compound, symmetry, theory, bulk modulus B_0 [GPa], expt.
Ni3BaO7, R-3, r2SCAN+U, 98, -
TcSnBi14As8S12, P3m1, r2SCAN+rVV10, 41, -
B2 cobalt monoaluminide, Pm-3m, r²SCAN, 177, bulk modulus 162 GPa
PtSr2O4, P-62m, r²SCAN, 128, -
Zn5Cu2Ir, P4/mmm, r²SCAN, 148, -
Fe2CeP2, I4/mmm, GGA-PBEsol, 133, -
Ti3MnO6, P1, r2SCAN+U, 184, -
AlGa4CoTi, P4/mmm, r²SCAN, 124, -
TiHfCa2O6, Pc, r²SCAN, 157, -
Sr4Ba2C9, C2/m, r²SCAN, 59, -
arsenic monosulfide (As4S4), C2/c, r2SCAN+D4, 12, "bulk modulus 10.9 GPa (single crystal, high-pressure single-crystal X-ray diffraction)"
Al6Co2BeO12, P-3m1, r2SCAN+U, 216, -
Ti7N6, R-3, r²SCAN, 256, -
Cr3FeLi2O8, C2/m, r²SCAN, 137, -
AuCo7As16O48, C2/m, r2SCAN+U, 164, -
NdTlO3, Ibca, r²SCAN, 121, -
W2CoIr3, P21/m, r²SCAN, 330, -
Ti4Si2N3, P63/mmc, r²SCAN, 212, -
Ni16Co4Fe3B6, F-43m, r²SCAN, 237, -
Ni4YbSi, Cmmm, GGA-PBEsol, 163, -
AlHf2C, Cmcm, r²SCAN, 153, -
Al4FeMn, P4/mmm, r²SCAN, 116, -
AlCd, P63/mmc, r2SCAN+rVV10, 66, -
AgMo3O10, P2/c, r2SCAN+U, 44, -
Zn3Ir3Ni2, P4/mmm, GGA-PBEsol, 223, -
MoPtCaO6, P312, r2SCAN+rVV10, 114, -
In2Mn6O9, P-31m, r2SCAN+U, 138, -
Ti2HfPdS6, R-3, r²SCAN, 67, -
CsRbNi9In11, P-3m1, r2SCAN+rVV10, 43, -
niobium oxide phosphate (NbO(PO4)), P212121, r²SCAN, 56, -
W2IrRhY2O12, Pc, r²SCAN, 182, -
Zr7GdO15F, P1, r²SCAN, 177, -